Computed values

Compound	Symmetry	Method	Remark	Theoretical smallest direct gap [eV]	observed
monoclinic ordered In<sub>0.75</sub>Ga<sub>0.25</sub>N	Cm	GW (G0W0 from PBE)	-	0.632	-
SnSi7	P-43m	LAK	-	0.749	-
zinc(II) oxide	-	GW (G0W0 from PBEsol)	-	2.095	band gap 3.2 eV (wurtzite)
rock-salt tin(II) sulfide	-	HSE	doubtful: the k-points may have missed a band edge, or a crossing of bands	0.295	SnS (alpha-SnS, orthorhombic Pnma): smallest direct gap 1.3 eV (single crystal, 300 K, spectroscopic ellipsometry)